## hexagonal ThIBr in P63/mmc, #194
rev-vdW-DF2 results
volume per atom: 32.9 Å³/atom

## trigonal Mg3Sb2
r2SCAN results
volume per atom: 26.2 Å³/atom
observed: volume 26.18 Å³/atom (diffraction)

## tetragonal ZnCu2Pd in P4/mmm, #123
r2SCAN results
volume per atom: 12.8 Å³/atom

## BiPtI in R-3m
r2SCAN+rVV10 results
volume per atom: 28.9 Å³/atom

## orthorhombic Pb2Pt3Te2 in Pmmn, #59
r2SCAN+rVV10 results
volume per atom: 24.4 Å³/atom

## PtBe2 in I4/mmm
r2SCAN results
volume per atom: 11.4 Å³/atom

## c-ZrO2
r2SCAN results
volume per atom: 11.0 Å³/atom
observed: volume 10.99 Å³/atom (diffraction)

## hexagonal NbHgS2 in P-6m2, #187
r2SCAN+rVV10 results
volume per atom: 21.2 Å³/atom

## cubic MgLiSb in F-43m, #216
r2SCAN results
volume per atom: 21.2 Å³/atom

## triclinic MgHgS4C4N4 in P-1, #2
r2SCAN results
volume per atom: 19.0 Å³/atom

## monoclinic Hg2As3I in C2/c, #15
r2SCAN+rVV10 results
volume per atom: 26.7 Å³/atom

## Ge2SeS in Pmc21
HSE06 results
volume per atom: 23.0 Å³/atom

## trigonal HgSb2 in P-3m1, #164
PBEsol results
volume per atom: 27.8 Å³/atom

## orthorhombic PtTiSi in Pnma, #62
r2SCAN results
volume per atom: 14.8 Å³/atom

## NbSe2Br2 in C2/m
vdW-DF-cx results
volume per atom: 25.2 Å³/atom
observed: volume 25.58 Å³/atom (293 K, diffraction)

## SrTa2Cl12 in Pa-3
r2SCAN+rVV10 results
volume per atom: 27.3 Å³/atom

## monoclinic Hg3Ca5O4Br8 in Pm, #6
r2SCAN+rVV10 results
volume per atom: 24.7 Å³/atom

## tetragonal AcSbTe3Se in P4/nmm, #129
r2SCAN+rVV10 results
volume per atom: 30.9 Å³/atom

## trigonal Nb2CSe2 in P-3m1, #164
r2SCAN+D4 results
volume per atom: 17.5 Å³/atom

## trigonal Ba2H3Br in P-3m1, #164
r2SCAN+rVV10 results
volume per atom: 21.4 Å³/atom
observed: volume 21.56 Å³/atom (diffraction)

## hexagonal Li3Cl in P63/m, #176
r2SCAN results
volume per atom: 28.0 Å³/atom

## monoclinic VO5As in C2/c, #15
r2SCAN+rVV10 results
volume per atom: 13.2 Å³/atom
observed: VO5As (P21/c): volume 11.92 Å³/atom (298 K, diffraction)

## monoclinic LaBa2SbO6 in C2/m, #12
r2SCAN results
volume per atom: 16.2 Å³/atom

## tetragonal VNbNa2N4 in P4mm, #99
r2SCAN results
volume per atom: 13.9 Å³/atom